GGA-PBE predicts that rhombohedral BiAlO3 (R3c) has an average electron effective mass of 0.41 m₀.
GGA-PBEsol gives ditantalum pentoxide (Cmmm) (+2.4% biaxial strain in the (010) plane) (remark: doubtful) an average electron effective mass of 0.40 m₀.
mBJ predicts that InAl2F9 (P4/mmm) (at 3 GPa) has an average electron effective mass of 0.79 m₀.
GGA-PBEsol predicts that beta-quartz silicon(IV) oxide (-1.2% biaxial strain in the (11-20) plane) has an average electron effective mass of 0.53 m₀. As measured, SiO2 (amorphous) has an electron mass of 0.5 m_e (film, tunnelling effective mass, thermally grown thin oxide, Fowler-Nordheim tunnelling).
GGA-PBE predicts that HfSn2SiO8 (Pmmm) has an average electron effective mass of 0.28 m₀.
GFN1-xTB (tight binding) gives GeSi6C7 (R3m) (on the lattice of SnSi6C7) an average electron effective mass of 0.53 m₀.
GLLB-SC predicts that Si2GeO6 (C2) (+1.6% biaxial strain in the (001) plane) has an average electron effective mass of 0.59 m₀.
GGA-PBE gives double perovskite strontium magnesium tungstate (I4/m) (-1.2% biaxial strain in the (001) plane) an average electron effective mass of 1.26 m₀.
SCAN gives Pb2ZrTiO6 (Pmm2) (-1% biaxial strain in the (001) plane) (remark: doubtful) an average electron effective mass of 0.51 m₀.
LDA gives Be5S4Se (I-4m2) (remark: doubtful) an average electron effective mass of 0.35 m₀.
PBEsol+U gives cubic calcium titanium trioxide an average electron effective mass of 0.59 m₀.
r²SCAN gives dipotassium sodium aluminum hexafluoride (Fm-3m) (-1% biaxial strain in the (111) plane) an average electron effective mass of 0.54 m₀.
GGA-PBE predicts that alpha-TeVO4 (+4.5% uniaxial strain along [100]) (remark: doubtful) has an average electron effective mass of 2.14 m₀.
GGA-PBEsol gives magnesium germanium nitride (P2_1/c) (-1% biaxial strain in the (010) plane) an average electron effective mass of 0.25 m₀.
GGA-PBEsol gives rhombohedral LaAlO3 (R-3c) an average electron effective mass of 0.79 m₀.
GGA-PBEsol predicts that La2GaAlO6 (P4/mcc) has an average electron effective mass of 0.60 m₀.
GGA-PBEsol predicts that 8H-zinc monosulfide (P6_3mc) has an average electron effective mass of 0.16 m₀. Experiment gives ZnS (F-43m) an electron mass of 0.2 m_e (infrared cyclotron resonance in pulsed fields).
GGA-PBEsol gives tetragonal BaTiO3 (P4mm) (+2.4% biaxial strain in the (110) plane) an average electron effective mass of 0.66 m₀. Measurements on BaTiO3 (P4mm) find an electron mass of 6.5 m_e (n-type).
r²SCAN gives lithium indium ditelluride (R3m) an average electron effective mass of 0.11 m₀.
GGA-PBEsol predicts that NaAsF4 (Cmmm) has an average electron effective mass of 1.09 m₀.
revPBE predicts that WMoO6 (P4cc) (-1% biaxial strain in the (110) plane) (remark: doubtful) has an average electron effective mass of 0.24 m₀.
GGA-PBE gives Ge3HfO8 (C2/m) an average electron effective mass of 0.27 m₀.
PBE+D3(BJ) predicts that In3Ga4AlTe8 (P3m1) (remark: doubtful: the gap is so narrow that the bands may be inverted) has an average electron effective mass of 0.29 m₀.
GGA-PBEsol gives SnSiO4 (P2) (+3% uniaxial strain along [100]) an average electron effective mass of 0.45 m₀.
LDA gives Mo2S3Se (P3m1) (-3% biaxial strain in the (0001) plane) an average electron effective mass of 0.45 m₀.
GGA-PBE predicts that WMo3Te8 (Pmm2) (remark: doubtful) has an average electron effective mass of 0.54 m₀.
r²SCAN gives CdSnO2 (P2_1/m) (at 8 GPa) (remark: doubtful: the gap is so narrow that the bands may be inverted) an average electron effective mass of 0.30 m₀.
PBE+D3(BJ) predicts that a freestanding sheet of Bi2Sb4Se6Te3 (-1.2% biaxial strain in its plane) has an average electron effective mass of 0.10 m₀.
LDA predicts that PbZnO2 (P4mm) (-1.2% uniaxial strain along [110]) (remark: doubtful) has an average electron effective mass of 0.68 m₀.
LDA predicts that GaI3O9 (P6_3) has an average electron effective mass of 0.77 m₀.
GGA-PBEsol predicts that PdSeS (P21/c) (-2.4% biaxial strain in the (010) plane) has an average electron effective mass of 0.43 m₀.
GGA-PBEsol gives In2GaAlS6 (P-6m2) (at 2 GPa) an average electron effective mass of 0.11 m₀.